## (NH₄)₆Sb₄(SO₄)₃F₁₂ (space group #143)
BLYP results
remark: it relaxed far from the starting structure
volume: 11.9 Å³ per atom

## NaIn(TeO₃)₂ (space group #61)
HSE06+D3 results
volume: 14.5 Å³ per atom
expt.: volume 14.96 Å³/atom (298 K, diffraction)

## full-Heusler Pd₂HfGa
HSE06 results
volume: 16.3 Å³ per atom

## rock-salt AgCl (space group Fm-3m)
MS2 results
volume: 21.2 Å³ per atom
expt.: volume 21.33 Å³/atom (diffraction)

## matlockite-type barium fluorochloride
revPBE results
volume: 25.1 Å³ per atom
expt.: volume 23.25 Å³/atom (diffraction)

## barium manganese arsenide (space group #139)
AM05 results
volume: 20.9 Å³ per atom

## δ3-molybdenum mononitride
RPBE results
volume: 10.3 Å³ per atom
expt.: volume 10.01 Å³/atom (diffraction)

## aragonite CaCO3 (space group Pnma)
LDA results
volume: 10.5 Å³ per atom
expt.: volume 12.52 Å³/atom (diffraction)

## Sb2O3 (space group Fd-3m)
vdW-DF2 results
volume: 20.0 Å³ per atom
expt.: volume 17.10 Å³/atom (diffraction)

## 1:2 ordered perovskite barium magnesium niobate
HSEsol results
volume: 13.3 Å³ per atom
expt.: volume 13.65 Å³/atom (diffraction)

## TmNi2B2C (space group I4/mmm)
rev-vdW-DF2 results
volume: 10.6 Å³ per atom

## lanthanum zirconate (space group #227)
optB88-vdW results
volume: 14.4 Å³ per atom
expt.: volume 14.26 Å³/atom (diffraction)